{"formula": "Zr₂TaTe₆", "sg": "C2/m", "case": "+4.5% [100]/[010] shear strain", "xc": "rev-vdW-DF2", "DOS within ~0.2 eV of EF [states/eV per atom]": 0.483, "energy difference ΔE with respect to the unstrained lattice [meV/atom]": 5.088, "τ [GPa]": 1.239}
{"formula": "Ce₂AgAuSi₂", "sg": "P3m1", "xc": "PET-OMat-S (machine-learned potential)", "atomic volume [Å³/atom]": 22.2}
{"formula": "HfTi2Ga4", "sg": "Immm", "case": "at 8 GPa", "xc": "GGA-PBEsol", "atomic volume [Å³/atom]": 15.2}
{"formula": "RePd5", "sg": "Cmmm", "case": "+2.4% biaxial strain in the (001) plane, other dimensions held", "xc": "r²SCAN", "remark": "doubtful", "energy difference ΔE with respect to the unstrained lattice [meV/atom]": 23.09}
{"formula": "LiTiPt₆", "sg": "P4/mmm", "xc": "PET-OMat-S (machine-learned potential)", "VRH shear modulus G [GPa]": 96.19, "VRH Young's modulus [GPa]": 248.7, "elastic constant C11 [GPa]": 294.9, "elastic constant C12 [GPa]": 150.1, "elastic constant C13 [GPa]": 154.7, "elastic constant C33 [GPa]": 293.8}
{"formula": "SrPdSn₃", "sg": "I4mm", "xc": "HSE", "DOS within ~0.2 eV of EF [states/eV per atom]": 0.268, "VRH shear modulus G [GPa]": 23.00, "VRH Young's modulus [GPa]": 61.52, "elastic constant C11 [GPa]": 89.61, "elastic constant C12 [GPa]": 44.30, "elastic constant C13 [GPa]": 53.48}
{"formula": "CrRuTe", "sg": "Cmcm", "case": "at 4 GPa", "xc": "HSE06+D3(BJ)", "atomic volume [Å³/atom]": 17.3}
{"formula": "CrPd9Au2", "sg": "P4/mmm", "xc": "GGA-PBEsol", "DOS within ~0.4 eV of EF [states/eV per atom]": 1.238, "near-EF spin polarization [%]": 20.74, "largest local spin magnetic moment μ_spin [μB]": 2.629}
{"formula": "CuHg₂InS₄", "sg": "Pmn2₁", "xc": "r2SCAN+SOC", "remark": "doubtful: it includes the strain energy of another functional's geometry", "formation energy per atom [eV atom⁻¹]": -0.46}
{"formula": "TiCoSi", "sg": "Pnma", "xc": "MN15-L", "DOS within ~0.4 eV of EF [states/eV per atom]": 0.693}
{"formula": "NaKMg2BiSb", "sg": "Aem2", "xc": "PET-MAD-S 1.6 (machine-learned potential)", "atomic volume [Å³/atom]": 30.5}
{"formula": "C₁₂H₁₂N₂Te₂", "sg": "P1̄", "case": "1 GPa", "xc": "r2SCAN0", "computed minimum direct band gap [eV]": 2.873}
{"formula": "TiPdAu", "sg": "I4mm", "xc": "LDA", "DOS within ~0.2 eV of EF [states/eV per atom]": 0.541, "Fermi velocity averaged over the Fermi surface [10⁵ m/s]": 3.547}
{"formula": "SrZnYTaO₆", "sg": "F4̄3m", "xc": "PBEsol+U", "electron effective mass m* [m₀]": 0.73}
{"formula": "NbV₂Ge₆", "sg": "C222", "xc": "r²SCAN", "atomic volume [Å³/atom]": 15.0}
{"formula": "NiAl₂B₂", "sg": "P4/mbm", "xc": "GGA-PBEsol", "DOS within ~0.2 eV of EF [states/eV per atom]": 0.297, "VRH shear modulus G [GPa]": 108.6, "VRH Young's modulus [GPa]": 273.9, "elastic constant C11 [GPa]": 397.5, "elastic constant C12 [GPa]": 79.02, "elastic constant C13 [GPa]": 106.8}
{"formula": "Mo₂O₂ICl₇", "sg": "P1", "case": "+0.75% isotropic strain within the (100) plane", "xc": "r2SCAN+rVV10", "remark": "doubtful", "mh* (harmonic average over directions) [m₀]": 3.339}
{"formula": "RhGe₂", "sg": "Fm3̄m", "xc": "RPA@r2SCAN", "formation energy per atom [eV atom⁻¹]": -0.23}
{"formula": "MgCdBeZnS4", "sg": "I-4", "xc": "HSE", "computed E_gap [eV]": 3.64}
{"formula": "Mg₂Mn₂S₃Se", "sg": "Cm", "xc": "M06-2X", "computed E_gap [eV]": 5.24}
{"formula": "silicon(IV) oxide", "sg": "I4₁/amd", "case": "input structure in space group I41/amd", "xc": "MACE-MPA-0+D3(BJ) (machine-learned potential)", "atomic volume [Å³/atom]": 20.3, "experiment": "SiO2 (P3221): volume = 12.57 Å³/atom (diffraction)"}
{"formula": "PbHgSe₂", "sg": "P3m1", "xc": "PET-OMAD-S (machine-learned potential)", "min. optical phonon freq. at Γ (imag. as negative) [1/cm]": 31.41}
{"formula": "HfMo₂S₈", "sg": "P3̄m1", "xc": "DD-RSH-CAM", "computed minimum direct band gap [eV]": 1.160}
{"formula": "CrRuFeGa", "sg": "F4̄3m", "xc": "SCAN", "magnetic moment per atom [μB per atom]": 0.73}
{"formula": "TiRuRhAl", "sg": "F4̄3m", "case": "+1.2% isotropic strain within the (110) plane", "xc": "GGA-PBEsol", "DOS within ~0.2 eV of EF [states/eV per atom]": 0.073, "energy difference ΔE with respect to the unstrained lattice [meV/atom]": 5.089, "average in-plane stress (tensile positive) [GPa]": 4.882}
{"formula": "Ti₄Ir₂Co₄NiPtAl₄", "sg": "I4̄2m", "case": "+2% axial strain along [001] at fixed cross-section", "xc": "r²SCAN", "DOS within ~0.4 eV of EF [states/eV per atom]": 0.331, "near-EF spin polarization [%]": 72.74, "largest local spin magnetic moment μ_spin [μB]": 1.479, "energy difference ΔE with respect to the unstrained lattice [meV/atom]": 4.195, "σ_uniaxial (tensile > 0) [GPa]": 5.302}
{"formula": "Au₆Cd", "sg": "R3̄", "xc": "OFR2", "remark": "doubtful: it includes the strain energy of another functional's geometry", "formation energy per atom [eV atom⁻¹]": -0.04}
{"formula": "VFe3", "sg": "I4/mmm", "xc": "mBEEF", "remark": "doubtful: it includes the strain energy of another functional's geometry", "formation energy per atom [eV atom⁻¹]": -0.12}
{"formula": "LaPdCuZn", "sg": "R3m", "case": "-1.5% biaxial strain in the (0001) plane", "xc": "PET-OMat-S (machine-learned potential)", "atomic volume [Å³/atom]": 20.1}
{"formula": "Ti5Mo4Co", "sg": "P4/mmm", "xc": "vdW-DF-C09", "computed E_gap [eV]": 0.00}
{"formula": "A15 Cr₃Pt", "sg": "Pm3̄n", "xc": "PBEsol+DMFT", "largest paramagnetic-state d-shell local moment at long times [μB]": 0.551, "largest instantaneous d-shell moment m_inst [μB]": 2.119, "quasi-particle mass in units of the bare band mass": 1.579}
{"formula": "Ca3Cu2Hg2P4", "sg": "P-3m1", "xc": "vdW-DF2", "remark": "doubtful: the gap is so narrow that the bands may be crossed or inverted", "computed minimum direct band gap [eV]": 0.144}